Simulation summary

Rb3Na2Ni2F12 (Cm, #8) / r2SCAN+U / mean atomic volume: 15.0 A^3/atom
Ni2IrSi (I4/mcm) / r2SCAN meta-GGA / mean atomic volume: 11.7 A^3/atom
SrBe2F6 (I4/mcm) / DFT (PBE) / mean atomic volume: 12.8 A^3/atom
KVCl3 (P6_3/mmc, #194) / r2SCAN meta-GGA / mean atomic volume: 24.8 A^3/atom
Be2UN2 (P-3m1, #164) / r2SCAN meta-GGA / mean atomic volume: 9.3 A^3/atom
Mo4SbAs3 (Pm, #6) / r2SCAN meta-GGA / mean atomic volume: 17.1 A^3/atom
ZrOSe (P4/nmm) / r2SCAN meta-GGA / mean atomic volume: 15.0 A^3/atom
MnRuP (P-62m) / r2SCAN meta-GGA / mean atomic volume: 13.4 A^3/atom
Ba2La2Th2O9 (C2/m, #12) / r2SCAN meta-GGA / mean atomic volume: 19.7 A^3/atom
AlP (Pm-3n) / r2SCAN meta-GGA / mean atomic volume: 25.4 A^3/atom
tristrontium tungstate (Sr3WO6) (Fm-3m, #225) / HSE06 hybrid DFT / mean atomic volume: 15.3 A^3/atom
iron vanadate (FeVO4) (Cc, #9) / r2SCAN+U / mean atomic volume: 10.4 A^3/atom; vs experimental value: FeVO4 (Cmcm): volume 11.86 Å³/atom (diffraction)
Yb2PtGe6 (Amm2, #38) / r2SCAN meta-GGA / mean atomic volume: 20.2 A^3/atom
BiMnO2Br (P4mm) / r2SCAN+rVV10 / mean atomic volume: 19.5 A^3/atom
Sr3Fe2O7 (I4/mmm, #139) / r2SCAN meta-GGA / mean atomic volume: 12.3 A^3/atom; vs experimental value: Sr3Fe2O7 (P4/mmm): volume 12.60 Å³/atom (diffraction)
cadmium silicon arsenide (CdSiAs2) (P-4m2, #115) / r2SCAN meta-GGA / mean atomic volume: 24.0 A^3/atom